Calculated properties

PBE run on SnGeSi2O8 [Cmm2, no. 35], under uniaxial strain of -3% in the [100] direction, other dimensions fixed finished: mean distance to the nearest neighbour = 1.813 Å, shortest distance from Si to its first shell of neighbours = 1.759 Å, longest distance from Si to its first shell of neighbours = 1.911 Å
r²SCAN run on BaMnSb2 [I4/mmm, no. 139] finished: largest spin moment on one atom = 4.111 μB; vs experimental value: ordered moment 3.95 μB (for Mn, at 4 K, by neutron diffraction, on a single crystal)
PBEsol run on HfNbO4 [P-4m2, no. 115], under an applied pressure of 5 GPa finished: change in volume = -2.278 %
PBE+U run on MgNi6O8 [P-1, no. 2] finished: lattice constant a = 6.473 Å, lattice constant b = 6.499 Å, lattice constant c = 6.507 Å
PBEsol run on CoAl [R-3m, no. 166], uniaxially strained by +0.75% along [11-20] finished: lattice constant c = 11.50 Å, density = 5.960 g/cm³, mean distance to the nearest neighbour = 2.461 Å, shortest distance from Al to its first shell of neighbours = 2.461 Å, longest distance from Al to its first shell of neighbours = 2.702 Å, mean transverse strain = -0.281 %; vs experimental value: unstrained Co0.4989Al0.4989 (alloy, B2, Pm-3m): density 6000 kg/m³, or 6 g/cm³ (polycrystal)
MACE-MPA-0 (machine-learned potential) run on MgSnN2 [I-42d, no. 122] finished: shear modulus (Hill average) = 57.24 GPa, Young's modulus (Hill average) = 151.2 GPa, elastic constant C11 = 176.8 GPa, elastic constant C12 = 116.8 GPa, elastic constant C13 = 122.7 GPa, elastic constant C33 = 192.4 GPa
r²SCAN run on HfTaCN [R3m, no. 160] finished: density of states within about 0.2 eV of the Fermi level = 0.286 states/eV per atom, mean Fermi velocity = 7.803 10⁵ m/s
PBE+D3(BJ) run on ordered GaSe0.5S0.5 [P-6m2, no. 187] (remark: without LO-TO splitting) finished: highest zone-center phonon frequency = 350 cm-1; vs experimental value: GaSe0.5S0.5 (alloy, layered hexagonal, P63/mmc): highest zone-centre phonon 340 cm⁻¹ (Raman spectroscopy)
GFN1-xTB (tight binding) run on In5P3As2 [Imm2] finished: volume = 27.1 Å³/atom
PET-OMat-S (machine-learned potential) run on hcp Au, -1.6% biaxial strain parallel to (11-20) finished: energy relative to the unstrained cell = 1.576 meV/atom, mean in-plane stress, positive in tension = -0.904 GPa
PBEsol run on Sr2ZrSnO6 [I4/m], +1% biaxial strain in the (110) plane (remark: doubtful) finished: mean electron effective mass = 0.50 m_e
HSE06 run on alpha-PbO [P4/nmm, no. 129] finished: calculated band gap = 1.94 eV; vs experimental value: band gap 1.8 eV (tetragonal alpha-PbO (litharge), single crystal, reflectivity)
PET-OMat-S (machine-learned potential) run on GdNaInHg [P4/nmm] finished: shear modulus (Hill average) = 18.54 GPa, Young's modulus (Hill average) = 47.85 GPa, elastic constant C11 = 66.84 GPa, elastic constant C12 = 15.87 GPa, elastic constant C13 = 31.41 GPa, elastic constant C33 = 50.86 GPa
PBEsol run on W2Mn3Si [P63/mmc], spins ferromagnetic finished: volume = 12.4 Å³/atom
LDA run on α-quartz SiO2 (remark: doubtful: it includes the strain energy of another functional's geometry) finished: energy relative to the Ima2 structure = -16.91 meV/atom
PBE+U run on GdTi4Cu8 [I4/mmm] finished: net magnetic moment = 0.00 μB/atom